crystal, symmetry, experimental value, theory, E_f [eV per atom]
NiAs-type MnSb, P63/mmc, "formation enthalpy -50 kJ/mol (298 K, thermochemical tables)", DFT (PBE), 0.01
1T-chromium ditelluride, #164, -, r2SCAN+rVV10, -0.36
defect chalcopyrite magnesium gallium selenide, -, -, r2SCAN+D3, -0.93
K2Zn3GaAs4, #21, -, r2SCAN meta-GGA, -0.47
NbOsSb, #216, -, r2SCAN meta-GGA, -0.39
Nb(BF4)F4, #113, -, r2SCAN meta-GGA, -3.15
ordered Rb0.5K0.5CoO2, #82, -, r2SCAN meta-GGA, -1.44
K2NaVF6, Fm-3m, -, r2SCAN+U, -3.19